DFT results

W2NbGe2 [P4/mbm] by AM05 (remark: doubtful: it includes the strain energy of another functional's geometry) → ΔE_f 0.1 eV per atom
MgNi2Ga [Pm-3m] by r2SCAN → ΔE_f -0.3 eV per atom
RbAg3Br6 [Cmmm] by r2SCAN → ΔE_f -0.8 eV per atom
Na2LiFeH6 [P-3m1] by PBEsol → ΔE_f -0.2 eV per atom
HfRu4Ge3 [Pmmm] by PBEsol → ΔE_f -0.4 eV per atom
Sc4H11F [Cm] by LDA (remark: doubtful: it includes the strain energy of another functional's geometry) → ΔE_f -1.0 eV per atom
CaZnSi [P-6m2] by MACE-MPA-0 (machine-learned potential) → ΔE_f -0.4 eV per atom
Ga5AlP4Sb2 [Pmm2] by PBEsol → ΔE_f -0.3 eV per atom
WPt4Ag3 [I4/mmm] by HSE06 (remark: doubtful: it includes the strain energy of another functional's geometry) → ΔE_f 0.0 eV per atom
VAl2Mo2C5 [R3m] by SCAN+rVV10 (remark: doubtful: it includes the strain energy of another functional's geometry) → ΔE_f 0.0 eV per atom
Mg2Cd3S5 [I-4m2] by PBEsol → ΔE_f -0.9 eV per atom
Pb4S3 [R-3m] by r2SCAN → ΔE_f -0.4 eV per atom
Cs2ZrClBr5 [I4mm] by HSE06 (remark: doubtful: it includes the strain energy of another functional's geometry) → ΔE_f -1.9 eV per atom
MgCdGe2P3As [P1] by PBEsol → ΔE_f -0.2 eV per atom
HgPb3Se2Te2 [Cmmm] by r2SCAN → ΔE_f -0.4 eV per atom
Y3Cu4Ge4 [Immm] by HSE06 → ΔE_f -0.7 eV per atom
Ge2SnTe4 [C2/m] by HSE06 (remark: doubtful: it includes the strain energy of another functional's geometry) → ΔE_f -0.1 eV per atom
Mg2Zn2S3Se [P3m1] by LDA → ΔE_f -1.1 eV per atom
ordered Al0.25In0.75S [Cc] by PBEsol → ΔE_f -0.6 eV per atom
Ta2NbWSe8 [Pmm2] by rev-vdW-DF2 → ΔE_f -0.8 eV per atom
Zr8CoNiGa2 [P422] by r2SCAN → ΔE_f -0.4 eV per atom
Rb2NbO3F [I4mm] by LAK → ΔE_f -2.9 eV per atom
SNF3 [Pnma] by rev-vdW-DF2 → ΔE_f -0.8 eV per atom
brannerite UTi2O6 by r2SCAN → ΔE_f -3.5 eV per atom [measured: formation enthalpy = -2978 kJ/mol (for the composition U₀.₉₇Ti₂.₀₃O₆, at 298 K, by oxide melt solution calorimetry)]
In6P3BiSb2 [P3m1] by WC (remark: doubtful: it includes the strain energy of another functional's geometry) → ΔE_f -0.1 eV per atom
Hf3Pt2NiSi3 [P3m1] by HSE06 (remark: doubtful: it includes the strain energy of another functional's geometry) → ΔE_f -1.1 eV per atom
TiSnPtSe6 [P3m1] by vdW-DF3-opt1 (remark: doubtful: it includes the strain energy of another functional's geometry) → ΔE_f -0.6 eV per atom
TiAu6Zn [P4/mmm] by vdW-DF-C09 (remark: doubtful: it includes the strain energy of another functional's geometry) → ΔE_f -0.1 eV per atom
InCoI3 [C2/m] by rev-vdW-DF2 → ΔE_f -0.4 eV per atom
NbO2 [P-6m2] by rev-vdW-DF2 → ΔE_f -2.4 eV per atom [measured: NbO2 (I41/a): formation enthalpy = -796.2 kJ/mol, or -2.751 eV/atom (298 K)]
CsRbH2Cl4 [I422] by r2SCAN → ΔE_f -1.4 eV per atom
HfTiTe4 [P-1] by rVV10 → ΔE_f -0.7 eV per atom